First-principles data

According to LDA, zinc-blende ZnS in F-43m has a computed electronic band gap of 1.98 eV. In the lab, ZnS (F-43m) shows a band gap of 3.6 eV (sphalerite, at Γ).
At the PBE+D3(BJ) level, H2NbSe6Ta in R3 shows a mass density of 6.725 g/cm3, an average distance from each atom to its closest neighbor of 2.078 Å, an a-axis length of 6.040 Å, a c-axis lattice parameter of 17.58 Å and an average Se-site bond length (first coordination sphere) of 1.957 Å.
At the r2SCAN level, orthorhombic NiSiTi (under biaxial strain of -2% in the (001) plane) shows an electronic DOS in a window of about ±0.4 eV centered on the Fermi energy of 0.443 states/eV per atom.
At the HSE06@PBE level, corundum-type In2O3 shows a computed minimum direct band gap of 2.405 eV. As measured, In2O3 (cubic, Ia-3) has a band gap of 2.8 eV.
According to PBEsol, O6Pb2TiZr in P4/mmm (at 1.5 gigapascals) (remark: doubtful: the differences between the cells may be largely numerical noise or rounding) has a direction-averaged hole mass mh (harmonic mean) of 0.427 m₀.
According to PBE, hexagonal Co3N has an average volume per atom of 9.7 A^3/atom.
At the GW (G0W0@PBE) level, 3C-SiC in F-43m (+0.5% biaxial strain in the (001) plane) shows a computed minimum direct band gap of 5.591 eV. As measured, unstrained SiC (3C, F-43m) has a smallest direct gap of 6.0 eV (298 K).
At the PBE level, F3In in Pm-3m (at the lattice parameters of ScF3) shows an isotropic shear modulus μ (Hill approximation) of 36.51 GPa, a Young's modulus (Voigt–Reuss–Hill average) of 100.1 GPa, an elastic constant C11 of 305.7 GPa, an elastic constant C12 of 39.72 GPa and an elastic constant C44 of 9.04 GPa.
According to PET-MAD-S 1.6 (machine-learned potential), In6N5P in P3m1 has a compression modulus of 120 GPa.
According to PBE, Al5As2N2P in R3m has a ΔHf of -0.49 eV per atom.
According to PBEsol, AlGaO6Sc2 in Cm has an average volume per atom of 11.0 A^3/atom.
At the PBE+U level, FeO5PbTa in C2/c shows a computed gap between occupied and unoccupied bands at the sampled k-points (may overestimate the band gap, reported as 0 below 0.1 eV) of 2.43 eV.
According to r2SCAN, GeP4SiZn2 in Pc has a mean bond length between the P site and its 4 nearest neighbours of 2.328 Å.
At the r2SCAN level, Ge5PbSi4 in I-4m2 (under biaxial strain of +1% in the (001) plane) shows an a-axis length of 4.051 Å, a c-axis lattice parameter of 28.48 Å, a mass density of 4.852 g/cm3, an average distance from each atom to its closest neighbor of 2.453 Å, a d_min(Si–first shell) of 2.422 Å and a longest center-to-vertex distance in the Si coordination polyhedron of 2.440 Å.
According to MACE-MPA-0 (machine-learned potential), Ca2GeO4 in P-3m1 has an average volume per atom of 14.4 A^3/atom. Experimentally, Ca2GeO4 (Pnma) has a volume of 14.46 Å³/atom (295 K, diffraction).
According to PBEsol, ordered W0.75Mo0.25O3 in I4mm (under biaxial strain of -1.2% in the (001) plane) has a computed minimum direct band gap of 0.346 eV.